Computed values

Crystal	Symmetry	Functional	Result	measured
C₂H₁₆N₄O₁₈P₂U₂	P1̄	r2SCAN+rVV10	formation energy from the elements -1.28 eV/atom	-
C₆H₇N₃O	C2/c	r2SCAN+rVV10	calculated Eg^dir 2.80 eV	-
Hf4In5Al	P4/m	r²SCAN	⟨q_Bader⟩(Hf) 0.87 e; ⟨q_Bader⟩(In) -0.66 e; ⟨q_Bader⟩(Al) -0.15 e	-
Cu2AlCrO4	P-3m1	HSE	calculated band-gap energy 3.54 eV	Cu2AlCrO4 (alloy, R-3m): smallest direct gap 3.17 eV (film, transmittance)
C7H7NO4Se	P212121	r2SCAN+rVV10	C 2p orbital occupancy per atom 2.6; mean energy of the filled carbon 2p states measured from the valence band edge -4.93 eV; H 1s orbital occupancy per atom 0.5; mean energy of the filled hydrogen 1s states measured from the valence band edge -6.65 eV; O 2p orbital occupancy per atom 4.7; mean energy of the filled oxygen 2p states measured from the valence band edge -3.54 eV	-
C₈H₇CoN₃OS₂	P1̄	r2SCAN+rVV10	stiffness coefficient c11 34.1 GPa; stiffness coefficient c12 16.3 GPa; stiffness coefficient c13 12.4 GPa; stiffness coefficient c22 46.9 GPa; stiffness coefficient c23 7.6 GPa; stiffness coefficient c33 22.5 GPa	-
La₂MgRh₄As₃	P4̄m2	r²SCAN	modulus of rigidity 42.1 GPa; E-modulus 114 GPa; Poisson coefficient 0.35; crystallographic density Dx 8.35 g/cc; bulk modulus (K) 130 GPa; A^U 1.9	-
Rb₂TeS₄	C2/m	r2SCAN+rVV10	zz component of the Rb electric-field-gradient tensor in its principal axis system -2.53 ×10²¹ V/m²; asymmetry parameter of the electric field gradient at Rb 0.32; unsigned quadrupole coupling constant (QCC) of Rb 8.18 MHz; highest Rb NQR frequency 4.16 MHz; zz component of the Te electric-field-gradient tensor in its principal axis system -109 ×10²¹ V/m²; asymmetry parameter of the electric field gradient at Te 0.06	-